DFT results

Formula  Space group  Case  Theory  Remark  Result  experimental value
CrTe₂ (chromium ditelluride)  C2/m  magnetic ordering: 120° spiral  PBEsol  -  density of electronic states g(E) within roughly 0.4 eV on either side of the Fermi level 0.598 states/eV per atom; highest spin magnetic moment among all atomic sites 2.588 μB  -
Nb12O29  C2/m  -  PBEsol  -  calculated band gap E_g 0.0 eV  -
ZnCu2O3  Cmmm  -  WC  -  density of electronic states g(E) within roughly 0.2 eV on either side of the Fermi level 0.359 states/eV per atom  -
TiNb2Pt4Al  R-3m  -  HSE06  doubtful: the cell is unstable against strain in DFT  Hill shear modulus 38.68 GPa; Young's modulus (Voigt–Reuss–Hill average) 109.2 GPa; stiffness matrix element C11 334.1 GPa; stiffness matrix element C12 205.3 GPa; stiffness matrix element C13 122.2 GPa; stiffness matrix element C33 301.6 GPa  -
CoIr₅Ta₂  Amm2  -  PBEsol  -  E_f -0.6 eV per atom  -
IrCr₃  Pm3̄m  -  PBEsol  -  bulk modulus 302 GPa  -
Ge₅C₇  Cm  (001) plane strained biaxially by -2.4%  LDA  -  density of electronic states g(E) within roughly 0.4 eV on either side of the Fermi level 0.170 states/eV per atom; mean in-plane stress σ_∥ (positive = tensile) -10.07 GPa  -
Ni₃FeSi₂  P6̄m2  -  PBEsol  -  net spin moment 0.2 μB/atom  -
Sr6TaS8  Fm-3m  -  LDA  -  volume per atom 26 Å3/atom  -
CdAu₆Sb  Pmm2  -  PBEsol  -  density of electronic states g(E) within roughly 0.2 eV on either side of the Fermi level 0.258 states/eV per atom  -
MnAlB  C2/m  -  HSE06  -  calculated band gap E_g 0.7 eV  -
V2Cu3Ni3  Pmmm  +3.6% uniaxial strain along [010], other dimensions held  PBEsol  -  mean distance to the closest neighbouring atom 2.518 angstrom; shortest center-to-vertex distance in the Cu coordination polyhedron 2.524 angstrom; longest center-to-vertex distance in the Cu coordination polyhedron 2.672 angstrom  -
Mn₃Si (trimanganese silicide)  Pm3̄n  P = 4 GPa  PBEsol  -  volume per atom 10 Å3/atom  Mn3Si (Fm-3m) at ambient pressure: volume 11.67 Å³/atom (diffraction)
SnCdPbTe₃  P3m1  (0001) plane strained biaxially by +2.4%  vdW-DF3-opt2  -  density of electronic states g(E) within roughly 0.2 eV on either side of the Fermi level 0.058 states/eV per atom; elastic strain energy 5.546 meV atom⁻¹; mean in-plane stress σ_∥ (positive = tensile) 1.336 GPa  -
Co₃MoW₂  Pmm2  +2.4% (010) biaxial strain, out-of-plane dimension fixed  HSE06  -  elastic strain energy 28.66 meV atom⁻¹; mean in-plane stress σ_∥ (positive = tensile) 13.93 GPa  -
Sr2Ge3Se8  C2/m  -  r²SCAN  doubtful: the gap is so narrow that the bands may be crossed or inverted  calculated lowest direct bandgap 0.122 eV  -